| Compound | Space group | System | Theory | Remark | Result | observed |
|---|---|---|---|---|---|---|
| L12 FeNi3 | - | - | r²SCAN+rVV10 | - | energy of formation -0.13 eV/atom | - |
| Zn2PN3 | Cmc21 | - | LDA | - | volume 10.1 Å³/atom | - |
| tetragonal InPS4 | I-4, No. 82 | - | r²SCANh | - | lattice constant a 5.746 Å; lattice constant c 9.044 Å | a = 5.623 Å (tetragonal) |
| hexagonal SrM (SrFe12O19) | P63/mmc, No. 194 | - | r²SCAN+D4 | - | volume 10.6 Å³/atom | volume 10.39 Å³/atom (diffraction) |
| monoclinic K3Nb2AsSe11 | Cc, No. 9 | - | PBEsol | - | theoretical least direct gap 1.17 eV | - |
| titanite-type CaSi2O5 | - | - | PBE0 | - | elastic constant C33 378 GPa; elastic constant C44 36.1 GPa; elastic constant C66 98.6 GPa | - |
| inverse spinel magnesium ferrite | Imma, No. 74 | - | r²SCAN+D4 | - | spin moment of Fe 3.79 μB | MgFe2O4 (spinel, Fd-3m): ordered moment 2.48 μB (for Fe, Fe3+ on octahedral B site, 14 mol% Mg on A sites, neutron diffraction) |
| X2-yttrium oxyorthosilicate | - | - | revPBE+D3 | - | volume 13.4 Å³/atom | volume 13.32 Å³/atom (diffraction) |
| tetragonal calcium dicarbide (CaC2) | I4/mmm, No. 139 | - | optB86b-vdW | - | energy of formation -0.09 eV/atom | formation enthalpy -59.8 kJ/mol (C11, 298 K) |
| orthorhombic bismuth selenide iodide (BiSeI) | Pnma, No. 62 | - | HSE06 | - | theoretical least direct gap 2.31 eV | BiSeI (Pnma): smallest direct gap 1.39 eV (film, room-temperature photoluminescence peak) |
| C15 ZrFe2 | Fd-3m, No. 227 | - | B3LYP | - | volume 15.8 Å³/atom | volume 14.83 Å³/atom (diffraction) |
| NaCl-type lithium iodide | - | - | vdW-DF-cx | - | volume 26.2 Å³/atom | volume 27.00 Å³/atom (diffraction) |
| AlB2-type scandium diboride | - | - | PBE+D3 | - | bulk modulus 202 GPa | bulk modulus 196 GPa (powder, high-pressure X-ray diffraction) |
| ScAg2 | I4/mmm | - | PBEsol | - | volume 18.0 Å³/atom | - |
| monoclinic KBaB5O9 | P21/c, No. 14 | - | LAK | - | energy of formation -2.71 eV/atom | - |
| CuAl2-type iron hemiboride | - | - | PBEsol | - | volume 8.6 Å³/atom | volume 9.24 Å³/atom (diffraction) |
| tetragonal Cr5B3 | I4/mcm, No. 140 | - | LAK | - | volume 9.9 Å³/atom | volume 9.91 Å³/atom (diffraction) |
| orthorhombic rubidium tetrachlorocuprate(II) (Rb2CuCl4) | Cmce, No. 64 | - | r²SCAN0 | - | volume 28.6 Å³/atom | volume 28.70 Å³/atom (diffraction) |
| L21 Ni2HfAl | - | - | r²SCAN+D4 | - | spin moment of Ni 0.00 μB | - |
| TlSe-type thallium monosulfide | - | - | PBEsol | - | energy of formation -0.21 eV/atom | formation enthalpy -52.72 kJ/mol (298 K) |
| hexagonal Ce3Al | - | - | revPBE | - | net moment 0.49 μB/atom | - |
| tetragonal TiRh | P4/mmm, No. 123 | - | HSEsol | - | volume 14.2 Å³/atom | volume 14.95 Å³/atom (diffraction) |
| orthorhombic yttrium monoaluminate (YAlO3) | Pnma, No. 62 | - | r²SCAN+D4 | - | energy of formation -3.70 eV/atom | formation enthalpy -1813.4 kJ/mol (perovskite, 298 K) |
| LiIn | Fd-3m | - | BEEF-vdW | - | volume 21.0 Å³/atom | volume 19.53 Å³/atom (diffraction) |
| cubic MgCu2 | Fd-3m, No. 227 | - | PET-OMATPES (a learned potential that was trained on r²SCAN), at its own relaxed structure and not DFT's | - | energy of formation -0.14 eV/atom | formation enthalpy -33.9 kJ/mol, or -0.117 eV/atom (MgCu2 type (C15), 298 K) |
| CaAl4O7 | C2/c | - | PBE | - | lattice constant a 12.968 Å; lattice constant b 8.962 Å; lattice constant c 5.493 Å; cell angle β 106.23 degrees | a = 12.886, b = 8.883, c = 5.442 Å (295 K, powder X-ray diffraction, on the paper's own axes) |
| monoclinic Li3NiCoMnO6 | C2, No. 5 | - | BLYP | without LO-TO splitting | top optical phonon 558 cm-1 | - |
| orthorhombic CaCl2 | Pnnm | - | vdW-DF2 | - | lattice constant a 6.287 Å; lattice constant b 6.589 Å; lattice constant c 4.201 Å | a = 6.261, b = 6.429, c = 4.167 Å (298 K, X-ray powder diffraction, on the paper's own axes) |
| CdP4 | P21/c | on the r2SCAN structure | r²SCAN0 | - | theoretical least direct gap 1.96 eV | band gap 1.15 eV (monoclinic, polycrystal, thermal gap from electrical measurements, resistivity and Hall constant) |
| tetragonal lanthanum oxide chloride | - | - | vdW-DF2 | - | lattice constant a 4.212 Å; lattice constant c 7.099 Å | a = 4.121, c = 6.88 Å (301 K, X-ray powder diffraction) |
| Mg2GeSe4 | Pnma | - | r2SCAN | - | energy of formation -0.99 eV/atom | - |
| hexagonal caesium manganese bromide (CsMnBr3) | P63/mmc, No. 194 | - | r²SCAN+D3 | - | energy of formation -1.63 eV/atom | - |